Computed values

When Mn₂Fe₂PdNi₁₁ (Amm2) (-1% isotropic strain within the (100) plane) is calculated with DFT-PBEsol, the net magnetization is 1.20 Bohr magnetons per atom.
We ran GFN1-xTB (tight binding) on IrCo₂NiSi₈ (C2/m) (remark: without LO-TO splitting) and found that its highest-frequency Γ mode without LO–TO splitting is 373 cm⁻¹.
When MnFePt₆ (P4/mmm) is calculated with revTPSS (remark: doubtful: it includes the strain energy of another functional's geometry), the ΔHf is -0.29 eV per atom.
When VSnO₄ (Cmmm) is calculated with AM05, the average volume per atom is 11.2 Å³ per atom.
We ran DFT-PBE on Sc₂GaAl₂N₅ (Imm2) (remark: doubtful: it includes the strain energy of another functional's geometry) and found that its ΔHf is -1.22 eV per atom.
When AlBP₂ (P-6m2) is calculated with rVV10, the ΔHf is 0.36 eV per atom.
When MgZn₃O₄ (P3m1) (under 3 GPa pressure) is calculated with DFT-PBEsol, the conduction-band effective mass is 0.21 m_0.
When zinc-blende CdSe (F-43m) is calculated with optB86b-vdW, the bulk elastic modulus is 49 GPa. As measured, CdSe (P63mc) has a bulk modulus of 53.4 GPa.